## orthorhombic AgBiK2 in #63
HSE results
enthalpy of formation: -0.4 eV/atom

## tetragonal Cs2Mn2NP in #99
r²SCAN results
enthalpy of formation: -0.4 eV/atom

## orthorhombic Cr2I2SSe in #44
r2SCAN+rVV10 results
enthalpy of formation: -0.8 eV/atom

## tetragonal As4Ba2Mn2Sn in #115
r2SCAN+rVV10 results
enthalpy of formation: -0.9 eV/atom

## monoclinic LCO (LiCoO2) in #11, non-spin-polarized
r²SCAN results
enthalpy of formation: -1.7 eV/atom
experiment: LiCoO2 (R-3m): formation enthalpy = -679.6 kJ/mol (powder, 300 K)

## monoclinic Fe2P2S7Sr8 in #12
r2SCAN+rVV10 results
enthalpy of formation: -2.0 eV/atom

## orthorhombic AsFSr2 in #63
r²SCAN results
enthalpy of formation: -2.4 eV/atom

## Mg2Cd3S5 in R3m
r2SCAN+rVV10 results
enthalpy of formation: -1.1 eV/atom

## monoclinic SeTe2 in #5
r2SCAN+rVV10 results
enthalpy of formation: 0.0 eV/atom

## trigonal C6Eu2FS in #156
r²SCAN results
enthalpy of formation: -1.1 eV/atom

## Nb3Co3Sb4 in I-43d
r2SCAN+rVV10 results
enthalpy of formation: -0.1 eV/atom

## hexagonal strontium lithium hydride (LiSrH3) in #194
r²SCAN results
enthalpy of formation: -0.6 eV/atom

## cubic cuprous selenide
r²SCAN results
enthalpy of formation: 0.0 eV/atom
experiment: formation enthalpy = -55 kJ/mol (α cubic)

## rhombohedral germanium diiodide (GeI2) in #166
r2SCAN+rVV10 results
enthalpy of formation: -0.3 eV/atom
experiment: GeI2 (P-3m1): formation enthalpy = -0.2689 eV/atom (powder, 298 K, solution calorimetry)

## Sc4NiPt in I422
r²SCAN results
enthalpy of formation: -0.6 eV/atom

## orthorhombic rubidium metaphosphate (RbPO3) in #62
HSE results
enthalpy of formation: -2.3 eV/atom
experiment: RbPO3 (P21/c): formation enthalpy = -1237 kJ/mol (298.15 K, National Bureau of Standards evaluation of decomposition pressures)